Measurements on FeSiO3 (Pbca) find a volume of 10.94 Å³/atom (diffraction). r2SCAN+U gives C2/c ferrous metasilicate clinopyroxene an atomic volume of 11 Å^3/atom.